We ran revPBE0 on BaCu₂GeS₄ [P3₁21, No. 152] (+1.6% biaxial strain in the (0001) plane, other dimensions held) and found that its calculated Eg^dir is 3.104 eV. Measurements on unstrained BaCu2GeS4 (P3121) find a band gap of 2.47 eV (powder).
When Y2GeBr2 [C2/m] is calculated with r²SCAN+D3(BJ), the volume per atom is 28.8 A^3/atom.
We ran HSE06 on Li2CdSnBr6 [R3] and found that its calculated Eg^dir is 3.472 eV.
We ran optB88-vdW on MoRh₂ [Cmcm, No. 63] and found that its formation energy per atom is -0.23 eV per atom.